Measurements on InKSe2 (C2/c) find a volume of 31.17 Å³/atom (diffraction). DFT-HSE06 gives rhombohedral InKSe2 [R-3m, #166] a volume of 27 Å³ per atom.
DFT-r2SCAN predicts that hexagonal Fe2Si (diiron silicide) [P-62m, #189] (remark: doubtful: two programs disagree under PBEsol) has an extinction coefficient at 589 nm of 3.717 and an extinction coefficient at 193 nm of 2.122.
WC predicts that cubic TaKN2 [Fd-3m, #227] has a volume of 22 Å³ per atom.
DFT-HSE06 predicts that monoclinic PdNi2Co3FeMn [C2/m, #12] (remark: doubtful: it includes the strain energy of another functional's geometry) has an energy relative to the P-1 order of -0.277 meV/atom.
evGW@r²SCAN gives rhombohedral LiNCO [R3m, #160] a calculated band gap of 8.9 eV.
DFT-r2SCAN predicts that orthorhombic CuVTi [Cmmm, #65] (at the lattice parameters of HfTiCu) (remark: doubtful) has a longitudinal speed of sound in a polycrystal of 3.999 km/s, a transverse speed of sound in a polycrystal of 2.222 km/s and an elastic Debye temperature of 286.9 K.
DFT-r2SCAN gives tetragonal ordered Sn0.2Si0.8 [I-4m2, #119] a density of 3.381 g/cm³, a mean distance to the nearest neighbour of 2.420 Å, a lattice constant a of 3.994 Å, a lattice constant c of 28.46 Å and a mean distance from the Sn site to its 4 nearest neighbours of 2.554 Å.
SCAN+rVV10 gives cubic Al4Co8WNb3 [Pm-3m, #221] a net moment of 0.6 μB per atom.
DFT-r2SCAN predicts that trigonal Sn6Cu3Ag2Co [P3m1, #156] has a volume of 20 Å³ per atom.
In the lab, unstrained Rb2CoF6 (Fm-3m) shows a volume of 16.82 Å³/atom (diffraction). DFT-r2SCAN gives Rb2CoF6 [Fm-3m] (-3.6% uniaxial strain along [001]) a volume of 17 Å³ per atom.
DFT-r2SCAN predicts that tetragonal SnMnNa2Se4 [I-4, #82] (+1.2% [001] uniaxial strain) has a net moment of 0.0 μB per atom.
DFT-PBEsol predicts that tetragonal Co2Mo2W [I4mm, #107] has a volume of 13 Å³ per atom.
EAM (force field) gives Ag8Cu [C2/m] (+4.5% biaxial strain in the (100) plane, other dimensions held) an energy relative to the unstrained cell of 43.83 meV/atom and a mean in-plane stress, positive in tension of 8.308 GPa.
revTPSS predicts that hexagonal Hf4C2AsS [P-6m2, #187] has an energy of formation of -1.3 eV per atom.
DFT-PBEsol gives monoclinic Zn2TlI5 [C2, #5] a volume of 38 Å³ per atom.
LDA+SOC predicts that Zr2TiGe [Cmcm] has a calculated band gap of 0.0 eV.